Computed values

Compound & Symmetry & System & Method & Remark & Result & measured \\
\hline
Hf2Mo2CN2 & Imm2 & - & r2SCAN+SOC & - & volume 12.2 Å³ per atom & - \\
MgAg2SnS4 & P-42m & -1% biaxial strain in the (001) plane & PET-OMat-S (machine-learned potential) & - & lowest optical-branch frequency at the BZ center (negative for an imaginary mode) 27.72 cm^-1 & - \\
V$_{2}$PdAsS$_{4}$ & P$\bar{3}$m1, trigonal & - & DFT (PBEsol) & - & K$_{0}$ 111 GPa & - \\
MgAs$_{2}$O$_{6}$ & P$\bar{3}$1m, trigonal & -2.4% uniaxial strain along [11-20] & AM05 & - & lowest optical-branch frequency at the BZ center (negative for an imaginary mode) 194.0 cm^-1 & - \\
CaPdAu$_{6}$ & I4/mmm, tetragonal & - & SCAN & doubtful: it includes the strain energy of another functional's geometry & formation enthalpy -0.34 eV per atom & - \\
BaAg$_{2}$P$_{4}$ & Fddd, orthorhombic & - & DFT-LDA & doubtful: it includes the strain energy of another functional's geometry & formation enthalpy -0.31 eV per atom & - \\
LiGaSSe & R3m, rhombohedral & - & HSE06+D3(BJ) & - & volume 18.4 Å³ per atom & - \\
Sc$_{2}$CuAg & P4/mmm, tetragonal & - & DFT (r2SCAN) & - & mass density 5.891 g/cm^3; average distance from each atom to its closest neighbor 2.850 Å; a-axis length 3.293 Å; lattice constant c 6.791 Å; mean distance between the copper site and the 8 closest atoms 2.816 Å & - \\
wurtzite BeTe & - & at 1 GPa & PET-OMat-S (machine-learned potential) & without LO-TO splitting & highest Γ-point phonon frequency 512 cm^-1 & BeTe (F-43m): highest zone-centre phonon 461 cm⁻¹ (film, Raman scattering) \\
Nb$_{3}$Ge$_{2}$Sn & P3m1, trigonal & - & HLE17 & - & computed band gap 0.00 eV & - \\
VRh$_{2}$Ni & P4/mmm, tetragonal & on the lattice of TiRh2Ni & r2SCAN+rVV10 & doubtful & magnetization M 0.16 Bohr magnetons per atom & - \\
BaSr$_{2}$O$_{3}$ & Immm, orthorhombic & - & DFT-LDA & doubtful & electron effective mass m* 0.49 m₀ & - \\
Mg$_{3}$BN$_{3}$ & P6$_{3}$/mmc, hexagonal & +1.6% biaxial strain in the (10-10) plane, other dimensions held & DFT (r2SCAN) & - & strain energy per atom 4.986 meV per atom; mean in-plane normal stress in the tension-positive convention 3.912 GPa & - \\
In$_{3}$Ga$_{2}$AlAs$_{6}$ & P3m1, trigonal & - & PET-MAD-S 1.6 (machine-learned potential) & - & formation enthalpy -0.40 eV per atom & - \\
CrAl$_{5}$ & P6$_{3}$22, hexagonal & on the lattice of MoAl5 & DFT (r2SCAN) & - & average distance from each atom to its closest neighbor 2.733 Å; mean distance between the chromium site and the 12 closest atoms 2.770 Å & - \\
Mo$_{6}$BGe$_{2}$ & P$\bar{3}$1m, trigonal & - & PET-MAD-S 1.6 (machine-learned potential) & - & K$_{0}$ 143 GPa & - \\
P$_{2}$S$_{3}$ & Pnma, orthorhombic & - & rVV10 & - & reciprocal of the direction-averaged inverse hole effective mass 0.709 m₀ & - \\
YCu5Te & P4/mmm & on the lattice of YPd5Te & HISS & - & computed band gap 0.00 eV & - \\
V2MoCr & Fm-3m & - & AM05 & - & N(E) within ~0.2 eV of E$_{F}$ 0.817 states/eV per atom; average band velocity magnitude at E$_{F}$ 5.250 10⁵ m/s & - \\
Ba2Ca2O2SeTe & P3m1 & - & DFT (r2SCAN) & - & computed band gap 2.62 eV & - \\
Sc$_{2}$AlSiGe & Imm2, orthorhombic & - & DFT (r2SCAN) & without LO-TO splitting & highest Γ-point phonon frequency 388 cm^-1 & - \\
ZrTaSi$_{2}$ & Pmc2$_{1}$, orthorhombic & - & DFT (r2SCAN) & - & mass density 8.381 g/cm^3; average distance from each atom to its closest neighbor 2.538 Å; a-axis length 3.772 Å; b lattice parameter 5.138 Å; lattice constant c 6.713 Å; mean distance between the tantalum site and the 7 closest atoms 2.705 Å & - \\
CdYSn$_{2}$ & P4/mmm, tetragonal & - & DFT (PBEsol) & - & formation enthalpy -0.52 eV per atom & - \\
Mn$_{3}$Pd & Pm$\bar{3}$m, cubic & - & DFT (r2SCAN) & - & magnetization M 2.83 Bohr magnetons per atom & - \\
Lu$_{2}$C$_{3}$N$_{6}$ & C2/m, monoclinic & - & DFT (r2SCAN) & - & formation enthalpy -0.96 eV per atom & - \\
CsLiZnSe$_{2}$ & I$\bar{4}$m2, tetragonal & - & WC & - & formation enthalpy -1.09 eV per atom & - \\
SrCdAsI & R-3m & -1% biaxial strain in the (0001) plane & CAM-B3LYP & doubtful: the k-mesh, or the interpolation on it, may be too coarse & computed band gap 4.59 eV & - \\
Au2PdInSb & P3m1 & - & DFT (PBEsol) & without LO-TO splitting & highest Γ-point phonon frequency 152 cm^-1 & - \\
K$_{3}$In$_{2}$I$_{5}$ & C2/m, monoclinic & - & PET-MAD-S 1.6 (machine-learned potential) & - & volume 43.7 Å³ per atom & - \\
SrSc$_{2}$O$_{4}$ & Ama2, orthorhombic & +1% biaxial strain in the (010) plane & HISS & - & computed band gap 5.73 eV & - \\
Ti6Ga2O & Fm-3m & - & DFT (PBEsol) & - & K$_{0}$ 149 GPa & - \\
H4FeO2Br2 & C2/m & - & PBEsol+U & doubtful & electron effective mass m* 1.86 m₀ & - \\